{"formula": "B3BiAsSb", "sg": "P3m1, no. 156", "case": "(11-20)-oriented surface, film 7.3 angstroms in thickness", "xc": "DFT (PBEsol)", "conduction band minimum below the vacuum level [eV]": 4.50}
{"formula": "γ-InSe", "sg": "R3m", "case": "sheet, 2 layers", "xc": "PBE+D3", "conduction band minimum below the vacuum level [eV]": 4.61, "measured": "InSe (layered, R3m): electron affinity = 4.45 eV (few layers)"}
{"formula": "PbSnSTe", "sg": "R3m, no. 160", "case": "(11-20)-oriented surface, film 4.3 angstroms in thickness", "xc": "PW91", "conduction band minimum below the vacuum level [eV]": 3.47}
{"formula": "lead chlorobromide", "case": "nanosheet", "xc": "hybrid DFT (HSE06)", "conduction band minimum below the vacuum level [eV]": 4.00}
{"formula": "H2NiO2", "sg": "P-3m1, no. 164", "case": "nanosheet, 3 layers thick", "xc": "hybrid DFT (HSE06)", "conduction band minimum below the vacuum level [eV]": 1.10}
{"formula": "KSn2AsBr2", "sg": "P-6m2, no. 187", "case": "(11-20)-oriented surface, film 4.2 angstroms in thickness", "xc": "hybrid DFT (HSE06)", "conduction band minimum below the vacuum level [eV]": 3.06}
{"formula": "strontium dihydride", "case": "thin film exposing the (111) face, approximately 10 Å thick, with Cl on the outermost H sites", "xc": "WC", "conduction band minimum below the vacuum level [eV]": 4.31}
{"formula": "Ge4SSeTe2", "sg": "Pm, no. 6", "case": "nanosheet, 2 layers thick", "xc": "HSE06@PBE", "remark": "doubtful", "conduction band minimum below the vacuum level [eV]": 4.07}